At the r2SCAN+rVV10 level, monoclinic ScTe3 in P21/m shows a bulk modulus K of 28 GPa.
At the r2SCAN level, LaRhSe3 in Pnma shows a bulk modulus K of 85 GPa.
According to r2SCAN, 9R-BaRuO3 has a bulk modulus K of 120 GPa.
At the r2SCAN level, SiP4O12 in Pbcn shows a bulk modulus K of 29 GPa.
At the r2SCAN+rVV10 level, orthorhombic BaCu in Cmcm shows a bulk modulus K of 15 GPa.
At the r2SCAN+rVV10 level, tetragonal Ga2AlAs3 in I-4m2 shows a bulk modulus K of 76 GPa.
At the r2SCAN level, rhombohedral LuZnGaO4 in R3m shows a bulk modulus K of 175 GPa.
According to r2SCAN+rVV10, orthorhombic Sr2Ir2Sn in Immm has a bulk modulus K of 85 GPa.
According to r2SCAN+rVV10, orthorhombic IrGeAs in Pmn21 has a bulk modulus K of 173 GPa.
According to r2SCAN+U, monoclinic KMn3O6 in Cm has a bulk modulus K of 64 GPa.
According to r2SCAN, trigonal BaCaMgP2 in P3m1 has a bulk modulus K of 47 GPa.
At the PBEsol level, tetragonal CaAg2Ge2 in I4/mmm shows a bulk modulus K of 77 GPa.
According to r2SCAN, Cr4GaAlC2 in P-6m2 has a bulk modulus K of 166 GPa.
According to r2SCAN, Ca3Ag2Ga9 in Immm has a bulk modulus K of 66 GPa.
Experimentally, GaN (Fm-3m) has a bulk modulus of 208 GPa (NaCl type, high-pressure phase, equation-of-state fit, high-pressure X-ray diffraction). According to r2SCAN, NaCl-type GaN has a bulk modulus K of 244 GPa.
According to r2SCAN+rVV10, orthorhombic CdGa4Sb4Se in Imm2 has a bulk modulus K of 54 GPa.
At the r2SCAN level, cubic Ca3Ga2Si3O12 in Ia-3d shows a bulk modulus K of 164 GPa.
At the r2SCAN+rVV10 level, tetragonal Tb2SbN in P4/nmm shows a bulk modulus K of 85 GPa.
At the r2SCAN+rVV10 level, orthorhombic Ca4Rh5P5 in Cmcm shows a bulk modulus K of 121 GPa.
Measurements on AgSbTe2 (rocksalt (B1), disordered Ag/Sb, Fm-3m) find a bulk modulus of 45 GPa (powder, 300 K, high-pressure X-ray diffraction). At the r2SCAN+rVV10 level, AgSbTe2 in R-3m shows a bulk modulus K of 57 GPa.
According to r2SCAN, TlGaTe2 in I4/mcm has a bulk modulus K of 25 GPa.
At the r2SCAN+rVV10 level, hexagonal BaPtBi in P-6m2 shows a bulk modulus K of 57 GPa.
At the r2SCAN level, triclinic LiAg6F12 in P-1 shows a bulk modulus K of 49 GPa.
At the r2SCAN+rVV10 level, tetragonal ZnIn2GeAs4 in I-42m shows a bulk modulus K of 65 GPa.